At the DFT-r2SCAN level, Au3Ag (I4/mmm) shows an average DOS within approximately ±0.2 eV of the Fermi level of 0.262 states/eV per atom, a ⟨v_F⟩ of 12.86 10⁵ m/s, a Voigt–Reuss–Hill shear modulus of 24.77 GPa, a Young's modulus E in the Hill approximation of 70.17 GPa, a C11 of 159.5 GPa and a C12 of 129.5 GPa.
According to r2SCAN+SOC, WAl5 (R32) (-2% equibiaxial strain in (10-10)) has an average DOS within approximately ±0.2 eV of the Fermi level of 0.237 states/eV per atom, a strain energy of 11.91 meV atom⁻¹ and an average in-plane stress (tensile positive) of -6.356 GPa.
According to OFR2, W3CoNi4 (P4/mmm) has an average DOS within approximately ±0.2 eV of the Fermi level of 0.867 states/eV per atom, a spin polarisation of the electronic states near the Fermi level of -27.06 % and a maximum local spin moment of 1.820 Bohr magnetons.
According to WC, Ti3Nb3Pt2 (R32) has an average DOS within approximately ±0.2 eV of the Fermi level of 0.660 states/eV per atom.
At the DFT-PBEsol level, UBiTe (P4/nmm) (+2% biaxial strain in the (001) plane) shows an average DOS within approximately ±0.2 eV of the Fermi level of 2.602 states/eV per atom, a spin polarisation of the electronic states near the Fermi level of 90.09 %, a maximum local spin moment of 2.519 Bohr magnetons, a strain energy of 12.03 meV atom⁻¹ and an average in-plane stress (tensile positive) of 3.181 GPa.
According to rMGGAC, Ca2PdAu3In2 (P3m1) (remark: doubtful: the run may have ended in a false, metastable or unconverged electronic or spin state) has an average DOS within approximately ±0.2 eV of the Fermi level of 0.457 states/eV per atom.
According to DFT-r2SCAN, W3Pd2 (I4/mmm) (+3% equibiaxial strain in (110)) has an average DOS within approximately ±0.2 eV of the Fermi level of 0.721 states/eV per atom and an average in-plane stress (tensile positive) of 2.143 GPa.
At the DFT-HSE06 level, NbAl5 (R32) shows an average DOS within approximately ±0.2 eV of the Fermi level of 0.177 states/eV per atom, a Voigt–Reuss–Hill shear modulus of 89.89 GPa, a Young's modulus E in the Hill approximation of 212.8 GPa, a C11 of 201.8 GPa, a C12 of 48.16 GPa and a C13 of 60.02 GPa.
According to DFT-r2SCAN, MoRu2RhAl2 (P4mm) has an average DOS within approximately ±0.2 eV of the Fermi level of 0.533 states/eV per atom.
According to DFT-r2SCAN, BaLaTi2N5 (P4/mmm) has an average DOS within approximately ±0.2 eV of the Fermi level of 0.587 states/eV per atom, a Voigt–Reuss–Hill shear modulus of 64.43 GPa, a Young's modulus E in the Hill approximation of 170.0 GPa, a C11 of 266.1 GPa, a C12 of 140.1 GPa and a C13 of 93.25 GPa.
At the MS2 level, Cu5Ge (R32) shows an average DOS within approximately ±0.2 eV of the Fermi level of 0.278 states/eV per atom.
According to LAK, TiTaRe4 (F-43m) (at the lattice parameters of TiTaCr4) has an average DOS within approximately ±0.2 eV of the Fermi level of 0.849 states/eV per atom.
At the DFT-r2SCAN level, ZrTi2S (Cmcm) shows an average DOS within approximately ±0.2 eV of the Fermi level of 0.648 states/eV per atom, a Voigt–Reuss–Hill shear modulus of 85.77 GPa, a Young's modulus E in the Hill approximation of 214.9 GPa, a ν (Hill average) of 0.253, a polycrystalline longitudinal sound velocity of 6.832 km/s and a transverse wave speed c_T in a polycrystalline solid of 3.929 km/s.
According to optB88-vdW, TaVS2Se2 (R3m) has an average DOS within approximately ±0.2 eV of the Fermi level of 0.654 states/eV per atom, a spin polarisation of the electronic states near the Fermi level of -26.13 % and a maximum local spin moment of 0.902 Bohr magnetons.
At the MS-PBEl level, Fe5Ge2 (C2/m) (spins ferromagnetic) shows an average DOS within approximately ±0.2 eV of the Fermi level of 0.591 states/eV per atom, a spin polarisation of the electronic states near the Fermi level of -40.12 % and a maximum local spin moment of 2.557 Bohr magnetons.
According to OFR2, Co2Al3 (P-3m1) (at the lattice parameters of Co2Ga3) has an average DOS within approximately ±0.2 eV of the Fermi level of 0.778 states/eV per atom.
According to DFT-PBEsol, Ca2Ir3As4 (P4mm) (under uniaxial strain of -0.75% in the [001] direction) (remark: doubtful) has an average DOS within approximately ±0.2 eV of the Fermi level of 0.406 states/eV per atom.
According to HSEsol, hexagonal WC (P-6m2) (+2.4% uniaxial strain along [1-100], other dimensions held) has an average DOS within approximately ±0.2 eV of the Fermi level of 0.098 states/eV per atom, a strain energy of 14.25 meV atom⁻¹ and a σ_uniaxial (tensile > 0) of 18.37 GPa.
At the DFT-r2SCAN level, ZnO (zinc oxide) (Pm-3m) shows an average DOS within approximately ±0.2 eV of the Fermi level of 0.064 states/eV per atom.
At the DFT-r2SCAN level, Ru3Ni3Ge2Si2 (Cm) (+0.5% biaxial strain in the (010) plane) shows an average DOS within approximately ±0.2 eV of the Fermi level of 0.665 states/eV per atom, a strain energy of 0.463 meV atom⁻¹ and an average in-plane stress (tensile positive) of 1.076 GPa.
According to vdW-DF-cx, KNi2Te2 (I4/mmm) has an average DOS within approximately ±0.2 eV of the Fermi level of 0.962 states/eV per atom.
At the OFR2 level, Ni (nickel) (Fm-3m) (under uniaxial strain of -0.75% in the [111] direction) shows an average DOS within approximately ±0.2 eV of the Fermi level of 1.473 states/eV per atom, a ⟨v_F⟩ of 3.046 10⁵ m/s, a spin polarisation of the electronic states near the Fermi level of -78.28 %, a maximum local spin moment of 0.675 Bohr magnetons, a strain energy of 0.634 meV atom⁻¹ and a σ_uniaxial (tensile > 0) of -2.747 GPa. Experimentally, unstrained Ni (Fm-3m) has an ordered moment of 0.6 μB (for Ni, reduced to saturation at 0 K).
According to MS-PBEl, NbRu5Al4 (P4/mmm) (under an applied pressure of 5 GPa) has an average DOS within approximately ±0.2 eV of the Fermi level of 0.586 states/eV per atom.
According to MS0, LaRh2O6 (P-31m) (+2.4% equibiaxial strain in (10-10)) has an average DOS within approximately ±0.2 eV of the Fermi level of 0.308 states/eV per atom, a spin polarisation of the electronic states near the Fermi level of -90.06 % and a maximum local spin moment of 0.768 Bohr magnetons.